First-principles data

When Sc₂TiN₃ (Immm) (spin-orbit: if heavy) is calculated with linear response in r²SCAN, the electron-phonon coupling λ is 0.40. Experimentally, Nb3Mo (alloy, Im-3m) has an electron–phonon coupling constant of 0.573 (by McMillan's formula, McMillan formula). We ran linear response in PBEsol on Nb₃Mo (Fm3̄m) and found that its electron-phonon coupling λ is 0.69. When Sc5ZrN4 (C2/m) is calculated with linear response in r²SCAN, the electron-phonon coupling λ is 0.24. We ran linear response in PBEsol on Zr₃ZnS (Cmcm) and found that its electron-phonon coupling λ is 0.66.